With rev-vdW-DF2, we obtain for 1T-PdSe₂ a lowest Γ-point phonon frequency excluding acoustic modes (imaginary reported as negative) of 119.1 cm^-1.
With GGA-PBEsol, we obtain for trigonal Ba₃SSe₂ (P3̄m1) a lowest Γ-point phonon frequency excluding acoustic modes (imaginary reported as negative) of 62.07 cm^-1, an average ε∞ of 5.358, a directionally averaged long-wavelength refractive index of 2.315 and a birefringence (ne − no) of -0.002.
Calculations on monoclinic SbScSe₃ (P2₁/m) (uniaxial strain ε = +2% along [100]) with r²SCAN+D3(BJ) yield a lowest Γ-point phonon frequency excluding acoustic modes (imaginary reported as negative) of 52.06 cm^-1.
With GGA-PBEsol, we obtain for KHI2 (I4/mcm) (+3% biaxial strain in the (001) plane, other dimensions held) a lowest Γ-point phonon frequency excluding acoustic modes (imaginary reported as negative) of 24.29 cm^-1, an average ε∞ of 3.490, a directionally averaged long-wavelength refractive index of 1.868 and a birefringence (ne − no) of -0.282.
Calculations on rhombohedral Ca₂OS (R3̄m) with GGA-PBEsol yield a lowest Γ-point phonon frequency excluding acoustic modes (imaginary reported as negative) of 164.3 cm^-1, an average ε∞ of 4.831, a directionally averaged long-wavelength refractive index of 2.198 and a birefringence (ne − no) of -0.036.
Calculations on B2 TiRu (Pm-3m) (+2.25% shear strain between [001] and [110]) with DFT-LDA yield a lowest Γ-point phonon frequency excluding acoustic modes (imaginary reported as negative) of 228.8 cm^-1.
With GGA-PBEsol, we obtain for LiLa2RuO6 (C2/m) (remark: not the ground state) a lowest Γ-point phonon frequency excluding acoustic modes (imaginary reported as negative) of 81.85 cm^-1.
Calculations on hexagonal S₂V (P6₃mc) with r²SCAN+rVV10 yield a lowest Γ-point phonon frequency excluding acoustic modes (imaginary reported as negative) of 33.92 cm^-1.
With optB88-vdW, we obtain for alpha-Li₂O a lowest Γ-point phonon frequency excluding acoustic modes (imaginary reported as negative) of 440.0 cm^-1.
Calculations on tetragonal Al₂As₂GaSb (I4̄m2) (uniaxial strain ε = +2.25% along [100]) with GGA-PBEsol yield a lowest Γ-point phonon frequency excluding acoustic modes (imaginary reported as negative) of 64.66 cm^-1, an average κL at room temperature of 26.70 W/m-K, a κL perpendicular to c at room temperature of 29.40 W/m-K and an average lattice thermal conductivity of the isotopically pure crystal at room temperature of 27.07 W/m-K.
Calculations on rhombohedral Pb₆SiSn₃ (R3m) with r²SCAN yield a lowest Γ-point phonon frequency excluding acoustic modes (imaginary reported as negative) of 16.28 cm^-1.
Calculations on IrRh7 (Fm-3m) with GFN1-xTB (tight binding) yield a lowest Γ-point phonon frequency excluding acoustic modes (imaginary reported as negative) of 101.8 cm^-1.
Calculations on trigonal S₄Se₂Sn₂Zr (P3m1) with rVV10 yield a lowest Γ-point phonon frequency excluding acoustic modes (imaginary reported as negative) of 22.96 cm^-1.
With GGA-PBEsol, we obtain for tetragonal C₃MoSi₂ (I4̄m2) a lowest Γ-point phonon frequency excluding acoustic modes (imaginary reported as negative) of 160.6 cm^-1.
In the lab, MoNb2Ti (alloy, Im-3m) shows an electron–phonon coupling constant of 0.55 (by McMillan's formula, McMillan formula from Tc and Debye temperature). With GGA-PBEsol, we obtain for cubic MoNb₂Ti (Fm3̄m) a lowest Γ-point phonon frequency excluding acoustic modes (imaginary reported as negative) of 161.5 cm^-1, an electron-phonon interaction constant lambda of 1.053 and an electron mean free path at room temperature of 2.405 nm.
With HSE, we obtain for rhombohedral CoNiO₂ (R3̄m) ((0001) plane strained biaxially by +2.4%) a lowest Γ-point phonon frequency excluding acoustic modes (imaginary reported as negative) of 202.0 cm^-1.
With PET-OMAD-S (machine-learned potential), we obtain for tetragonal Hf₃O₈Sn (I4̄2m) a lowest Γ-point phonon frequency excluding acoustic modes (imaginary reported as negative) of 32.09 cm^-1.
Calculations on orthorhombic Ga₆NP₅ (Pmm2) with r²SCAN yield a lowest Γ-point phonon frequency excluding acoustic modes (imaginary reported as negative) of 75.29 cm^-1, an average κL at room temperature of 25.23 W/m-K and an average lattice thermal conductivity of the isotopically pure crystal at room temperature of 26.04 W/m-K.
With PET-OMat-S (machine-learned potential), we obtain for In6P3AsSb2 (P3m1) (-0.5% uniaxial strain along [1-100]) a lowest Γ-point phonon frequency excluding acoustic modes (imaginary reported as negative) of 23.69 cm^-1.
Calculations on rhombohedral BiKSe₂ (R3m) (under 6 GPa) with GGA-PBEsol yield a lowest Γ-point phonon frequency excluding acoustic modes (imaginary reported as negative) of 87.28 cm^-1, an average ε∞ of 9.493 and a directionally averaged long-wavelength refractive index of 3.081.
Calculations on GaAlPBi (Pmm2) with r²SCAN yield a lowest Γ-point phonon frequency excluding acoustic modes (imaginary reported as negative) of 64.82 cm^-1, an average κL at room temperature of 16.95 W/m-K and an average lattice thermal conductivity of the isotopically pure crystal at room temperature of 17.07 W/m-K.
With PET-OMat-S+D3(BJ) (machine-learned potential), we obtain for Al3PAsSb (C2221) a lowest Γ-point phonon frequency excluding acoustic modes (imaginary reported as negative) of 70.67 cm^-1, an average κL at room temperature of 26.14 W/m-K and an average lattice thermal conductivity of the isotopically pure crystal at room temperature of 26.44 W/m-K.
With GGA-PBEsol, we obtain for orthorhombic PTa (Cmcm) (remark: doubtful) a lowest Γ-point phonon frequency excluding acoustic modes (imaginary reported as negative) of 85.16 cm^-1.
With r²SCAN, we obtain for orthorhombic Cu₂GeMgS₂Te₂ (Fmm2) a lowest Γ-point phonon frequency excluding acoustic modes (imaginary reported as negative) of 56.85 cm^-1.
Calculations on Ar (Pm-3n) with HSE06+D3 (remark: doubtful: two programs disagree under rVV10) yield a lowest Γ-point phonon frequency excluding acoustic modes (imaginary reported as negative) of 30.04 cm^-1.
Calculations on tetragonal GaO₂SSb (P4mm) with GGA-PBEsol yield a lowest Γ-point phonon frequency excluding acoustic modes (imaginary reported as negative) of 70.88 cm^-1, an average ε∞ of 8.042, a directionally averaged long-wavelength refractive index of 2.836 and a birefringence (ne − no) of -0.469.
Calculations on BaCa2MgO (P4/mmm) (on the lattice of BaSr2MgO) with HSE yield a lowest Γ-point phonon frequency excluding acoustic modes (imaginary reported as negative) of -143.7 cm^-1.
With GGA-PBEsol, we obtain for trigonal Al₅As₃InP₃ (P3m1) a lowest Γ-point phonon frequency excluding acoustic modes (imaginary reported as negative) of 37.17 cm^-1.
With PET-OMat-S (machine-learned potential), we obtain for tetragonal AlC₂Ti (P4/mmm) a lowest Γ-point phonon frequency excluding acoustic modes (imaginary reported as negative) of 226.9 cm^-1.
Calculations on NiAs-type PtSn (P6₃/mmc) ((0001) plane strained biaxially by -0.75%) with HSE yield a lowest Γ-point phonon frequency excluding acoustic modes (imaginary reported as negative) of 82.14 cm^-1.
With rVV10, we obtain for rhombohedral AsBa₂PS₆ (R3) a lowest Γ-point phonon frequency excluding acoustic modes (imaginary reported as negative) of -54.79 cm^-1.
Calculations on CrSi2-type Ge₂Ta (under 10 GPa) with HSE yield a lowest Γ-point phonon frequency excluding acoustic modes (imaginary reported as negative) of 72.76 cm^-1.